We ran DFT-HSE06 on rhombohedral AlGa5InSb7 [R3m, #160] and found that its calculated smallest direct gap is 0.588 eV and its harmonic average of the effective mass of holes over crystal directions is 0.122 m_e.

We ran DD-r²SCANH+SOC on orthorhombic TiLiKRbOF5 [Imm2, #44] and found that its calculated smallest direct gap is 9.081 eV.

We ran GLLB-SC on cubic ZrCa6Se8 [Fm-3m, #225] and found that its calculated smallest direct gap is 3.289 eV.

When AgInTe2O8 [C2/m] (on the lattice of AgInSe2O8) is calculated with HSE03, the calculated smallest direct gap is 1.591 eV.

When trigonal TiSn4S4Se6 [P3m1, #156] (+2.25% biaxial strain in (0001), no Poisson relaxation) is calculated with HISS, the calculated smallest direct gap is 1.604 eV.

When orthorhombic B3As2Sb [Imm2, #44] (+2.4% biaxial strain in (010), no Poisson relaxation) is calculated with DFT-HSE06, the calculated smallest direct gap is 2.043 eV.

When tetragonal AgBSiO4 [I-4, #82] is calculated with evGW0@PBEsol, the calculated smallest direct gap is 5.945 eV.

When Rb4AlGa3Si2Ge2 [Imm2] (+1.6% uniaxial strain along [001]) is calculated with DFT-HSE06, the calculated smallest direct gap is 0.625 eV.

We ran B1WC on monoclinic K2H2S [C2/c, #15] and found that its calculated smallest direct gap is 4.988 eV.

We ran HISS on trigonal W2TiO8 [P-3m1, #164] (at the lattice parameters of HfW2O8) and found that its calculated smallest direct gap is 4.682 eV.

When monoclinic Ge6S2Te3Se [Cm, #8] is calculated with DFT-HSE06 (remark: doubtful: it relaxed to a cell whose proportions differ from the given one's by over 8%), the calculated smallest direct gap is 1.124 eV and the harmonic average of the effective mass of holes over crystal directions is 0.298 m_e.

When hexagonal CaBaAs2 [P-6m2, #187] (+2% [1-100] uniaxial strain) is calculated with DFT-r2SCAN, the calculated smallest direct gap is 0.747 eV.

We ran WC on trigonal Ca2BaP2 [P-3m1, #164] and found that its calculated smallest direct gap is 1.385 eV.

When orthorhombic HgCdS2 [Pmn2_1, #31] is calculated with HISS+SOC, the calculated smallest direct gap is 1.582 eV.

When CsLuO2 [P63/mmc] (on the lattice of RbLuO2) is calculated with WC, the calculated smallest direct gap is 2.856 eV.

We ran rVV10 on rhombohedral SnSb2Te4 [R-3m, #166] (+2.4% (0001) biaxial strain) (remark: doubtful: the gap is so narrow that the bands may be crossed or inverted) and found that its calculated smallest direct gap is 0.044 eV.

We ran DFT-HSE06 on hexagonal NaBrF2 [P6_3/mmc, #194] (at p = 12 GPa) and found that its calculated smallest direct gap is 2.394 eV.

When orthorhombic ZnCdBe2Se4 [Amm2, #38] is calculated with DFT-HSE06, the calculated smallest direct gap is 2.844 eV.

We ran HISS on Cd3Zn2Se2Te3 [R3m] and found that its calculated smallest direct gap is 1.326 eV.

We ran DD-PBE0 on gahnite (Al2ZnO4) (-0.75% [111] uniaxial strain) and found that its calculated smallest direct gap is 7.353 eV.

When Rb2AgInI4 [P2/m] is calculated with DD-r²SCANH, the calculated smallest direct gap is 4.314 eV.

When hexagonal Co2CuAgO4 [P-6m2, #187] is calculated with DFT-HSE06, the calculated smallest direct gap is 3.101 eV.

We ran DFT-HSE06 on tetragonal Bi2Mg2Sr [I4/mmm, #139] (-1% (001) biaxial strain) and found that its calculated smallest direct gap is 0.649 eV, its strain energy Es is 1.582 meV atom⁻¹ and its mean in-plane stress σ∥ (positive = tensile) is -0.831 GPa.

When trigonal Ti2HfSiC4 [P3m1, #156] is calculated with DD-RSH-CAM, the calculated smallest direct gap is 1.451 eV.

We ran DFT-HSE06 on trigonal SnLaRbBr6 [P312, #149] (+1% (11-20) biaxial strain) and found that its calculated smallest direct gap is 4.320 eV.

When rhombohedral Al4InPAs4 [R3m, #160] is calculated with DFT-HSE06, the calculated smallest direct gap is 1.895 eV.

We ran DFT-PBEsol on orthorhombic TaAlO4 [Cmmm, #65] (at the lattice parameters of GaTaO4) and found that its calculated smallest direct gap is 1.888 eV.

When tetradymite Bi2Te2S (-2% [11-20] uniaxial strain) is calculated with DFT-HSE06, the calculated smallest direct gap is 0.808 eV. When unstrained Bi2Te2S (R-3m) is measured, the band gap is 0.22 eV (polycrystal, from the Seebeck coefficient against temperature).

When trigonal Zn4BeMgSe6 [P3m1, #156] is calculated with revM06, the calculated smallest direct gap is 4.383 eV.

We ran CAM-B3LYP+SOC on monoclinic Cu2ThK2S4 [C2/m, #12] (+0.5% (100) biaxial strain) and found that its calculated smallest direct gap is 4.855 eV. When unstrained Cu2ThK2S4 (C2/m) is measured, the band gap is 2.17 eV (optical measurement).

When tetragonal InCuSiS4 [I-4, #82] (+1% (001) biaxial strain) is calculated with revM06, the calculated smallest direct gap is 4.532 eV.

We ran SCAN on monoclinic Si6CSn2Ge3 [C2, #5] (+0.8% (001) biaxial strain) (remark: doubtful: the gap is so narrow that the bands may be crossed or inverted) and found that its calculated smallest direct gap is 0.086 eV.